We ran DFT (PBEsol) on Mo4W5 (space group P-3m1, No. 164) and found that its incompressibility is 307 GPa.

We ran N12 on RbPbBi (space group P63mc, No. 186) and found that its incompressibility is 16 GPa.

When Ru2Pt7 (space group P-31m, No. 162) is calculated with MACE-MPA-0 (machine-learned potential), the incompressibility is 275 GPa.

When RbHgBr3 (space group Pm-3m, No. 221) is calculated with PET-OMAD-S (machine-learned potential), the incompressibility is 27 GPa.

When WRu6 (space group Immm, No. 71) is calculated with PET-OMAD-S (machine-learned potential), the incompressibility is 311 GPa.

When ordered MnSe0.2Te0.8 (space group I-4m2, No. 119) (lattice fixed to that of Cd5SeTe4) is calculated with MACE-MPA-0 (machine-learned potential), the incompressibility is 36 GPa.

When Nb3Hf2Ta3C8 (space group P2/m) is calculated with r2SCAN meta-GGA, the incompressibility is 305 GPa.

We ran DFT-LDA on B2 VRu (CsCl-type input structure) and found that its incompressibility is 287 GPa.

When VFeNi4 (space group Cmmm) (on the lattice of VFePd4) is calculated with DFT (PBEsol) (remark: doubtful), the incompressibility is 37 GPa.

We ran r²SCAN+D3(BJ) on C12H4F4I2O2 (space group P-1, No. 2) and found that its incompressibility is 10 GPa.

When Nb3MoC4 (space group I4/mmm, No. 139) (lattice fixed to that of Zr3MoC4) is calculated with PET-MAD-S 1.6 (machine-learned potential), the incompressibility is 216 GPa.

We ran r2SCAN meta-GGA on ScInGe (space group Cmcm) and found that its incompressibility is 76 GPa.

We ran DFT (PBEsol) on TaMo2 (space group Fd-3m) and found that its incompressibility is 251 GPa.

When Mn4NiC2As (space group P-6m2, No. 187) is calculated with r2SCAN meta-GGA, the incompressibility is 140 GPa.

When LiMgFeO3 (space group Imm2, No. 44) is calculated with PET-OMat-S (machine-learned potential), the incompressibility is 134 GPa.

When cadmium telluride (CdTe) (space group R-3m, No. 166) is calculated with DFT-LDA, the incompressibility is 32 GPa. Measurements on CdTe (F-43m) find a bulk modulus of 42.1 GPa.

We ran BEEF-vdW on WZnGa2 (space group I-4m2, No. 119) (remark: doubtful: differences from other cells or methods may come from unequal k-meshes, smearings or other settings) and found that its incompressibility is 142 GPa.

When MgRu2P (space group Cmcm, No. 63) is calculated with MACE-MPA-0 (machine-learned potential), the incompressibility is 139 GPa.

We ran HSE03 on TiWN (space group P4/nmm, No. 129) and found that its incompressibility is 284 GPa.

When InAl3SbAs3 (space group P1) is calculated with r2SCAN meta-GGA, the incompressibility is 65 GPa.

When Cs2US4 (space group I4/mmm, No. 139) is calculated with GAM, the incompressibility is 26 GPa.

When Bi3O4I (space group P4/mmm, No. 123) is calculated with r2SCAN meta-GGA, the incompressibility is 67 GPa.

We ran DFT (PBEsol) on ZrTl6 (space group Fm-3m, No. 225) and found that its incompressibility is 52 GPa.

When HfGeO4 (space group Pc) is calculated with SevenNet-0 (machine-learned potential), the incompressibility is 186 GPa. Experiment gives HfGeO4 (I41/a) a bulk modulus of 242 GPa (high-pressure angle-dispersive powder X-ray diffraction).

When LiCd2ScTe4 (space group I-42m) is calculated with r2SCAN meta-GGA, the incompressibility is 32 GPa.

We ran PET-MAD-S 1.6+D3(BJ) (machine-learned potential) on AgAuSiSSe2 (space group P21, No. 4) (remark: doubtful: it relaxed to a cell whose proportions differ from the given one's by over 8%) and found that its incompressibility is 22 GPa.

When full-Heusler FeCo2Ga (at 6 gigapascals) is calculated with r2SCAN meta-GGA, the incompressibility is 232 GPa.

When Ba2Sr2LiZn (space group Amm2, No. 38) is calculated with PET-OMat-S (machine-learned potential), the incompressibility is 11 GPa.

We ran vdW-DF-cx on AgIrS2 (space group P-3m1) and found that its incompressibility is 111 GPa.

We ran WC on CoCuAs (space group F-43m, No. 216) and found that its incompressibility is 145 GPa.

We ran HSE06 hybrid DFT on LaPdPtGe2 (space group I-4m2, No. 119) and found that its incompressibility is 120 GPa.

When platinum(IV) sulfide (PtS2) (space group P-3m1, No. 164) (lattice fixed to that of NiS2) is calculated with BEEF-vdW, the incompressibility is 94 GPa.